Computed values

A V_Se^0 center (site 2 of 4) in ordered In0.25Ga0.75Se (P3m1) (32-atom host supercell) was studied in optB88-vdW, where its computed maximum bandgap in the neighbourhood of the Fermi energy equals 0.359 eV and its computed highest occupied to lowest unoccupied eigenvalue gap equals 0.255 eV.

Within GGA-PBEsol, Mg2ZnO3 (P-3m1) is found to have a computed maximum bandgap in the neighbourhood of the Fermi energy of 3.042 eV and a computed highest occupied to lowest unoccupied eigenvalue gap of 3.042 eV.

Within GGA-PBE, CaMgO4 (P21/c) is found to have a computed maximum bandgap in the neighbourhood of the Fermi energy of 3.590 eV and a computed highest occupied to lowest unoccupied eigenvalue gap of 3.590 eV.

ordered SnSe0.5S1.5 (P-3m1) was studied in PBEsol+D3(BJ), where its computed maximum bandgap in the neighbourhood of the Fermi energy equals 0.954 eV and its computed highest occupied to lowest unoccupied eigenvalue gap equals 0.954 eV.

Within PBE0@PBE, a C_i^0 center in ordered Sn0.5Si0.5C (P3m1) (36-atom host supercell) is found to have a computed maximum bandgap in the neighbourhood of the Fermi energy of 1.885 eV, a computed highest occupied to lowest unoccupied eigenvalue gap of 1.885 eV, a total spin moment per cell of 2 Bohr magnetons and a largest on-site spin moment of 0.231 Bohr magnetons.

Within PW91, Al substituting for Si in TiSiO4 (P-6m2) (1 in 6) (remark: doubtful: the moment doesn't fit the electron count, so bands are partly filled on this k-mesh) is found to have a computed maximum bandgap in the neighbourhood of the Fermi energy of 3.956 eV and a computed highest occupied to lowest unoccupied eigenvalue gap of 0.000 eV.

Within HSE06@PBE, ordered CdTe0.25Se0.75 (P-43m) is found to have a computed maximum bandgap in the neighbourhood of the Fermi energy of 1.280 eV and a computed highest occupied to lowest unoccupied eigenvalue gap of 1.280 eV.

A Nb_Ta center in Au3TaS2Te2 (Cmm2) (-0.8% biaxial strain in the (010) plane (indexed on the ordered cell), 1 in 4) was studied in PBE0, where its computed maximum bandgap in the neighbourhood of the Fermi energy equals 2.419 eV and its computed highest occupied to lowest unoccupied eigenvalue gap equals 2.419 eV.

Measurements on undoped SiO2 (phase not stated) find a band gap of 9.0 eV (indirect). Within HSE06@PBE, a V_O^0 center (site 2 of 8) in SiO2 (P1) (24-atom host supercell) is found to have a computed maximum bandgap in the neighbourhood of the Fermi energy of 6.344 eV and a computed highest occupied to lowest unoccupied eigenvalue gap of 6.344 eV.

Within PBE0, a S_Br center in Na4PBr (R-3m) (1/4 substitution) (remark: doubtful) is found to have a computed maximum bandgap in the neighbourhood of the Fermi energy of 0.911 eV, a total spin moment per cell of 0.000 Bohr magnetons and a largest on-site spin moment of 0.000 Bohr magnetons.

A Si_C^0 center (site 3 of 3) in Ge2SiC3 (Cm) (36-atom host supercell) was studied in HSE06@PBE, where its computed maximum bandgap in the neighbourhood of the Fermi energy equals 0.761 eV and its computed highest occupied to lowest unoccupied eigenvalue gap equals 0.761 eV.

Experimentally, AlN (wurtzite, P63mc) has a band gap of 6.2 eV (298 K). Within HSE, B1 AlN is found to have a computed maximum bandgap in the neighbourhood of the Fermi energy of 5.796 eV and a computed highest occupied to lowest unoccupied eigenvalue gap of 5.796 eV.

Within HSE06@PBE, Cs2P3 (Fmmm) is found to have a computed maximum bandgap in the neighbourhood of the Fermi energy of 1.306 eV and a computed highest occupied to lowest unoccupied eigenvalue gap of 1.306 eV.

Measurements on GaTe0.5Se0.5 (alloy, monoclinic, C2/m) find a band gap of 1.8 eV (nanostructure, photoluminescence). ordered GaTe0.5Se0.5 (R3m) (biaxially strained by -0.5% in the ordered crystal's own (0001) plane) was studied in PBE+D3(BJ), where its computed maximum bandgap in the neighbourhood of the Fermi energy equals 0.375 eV and its computed highest occupied to lowest unoccupied eigenvalue gap equals 0.375 eV.

A V_Br^0 center in ordered CsCl0.6Br0.4 (Cmmm) (30-atom host supercell) was studied in GGA-PBE, where its computed maximum bandgap in the neighbourhood of the Fermi energy equals 3.902 eV and its computed highest occupied to lowest unoccupied eigenvalue gap equals 0.000 eV.

Within PBE0, a Ta_W center in WMoSe3Te (P3m1) (1/4 substitution) is found to have a computed maximum bandgap in the neighbourhood of the Fermi energy of 0.493 eV and a computed highest occupied to lowest unoccupied eigenvalue gap of 0.000 eV.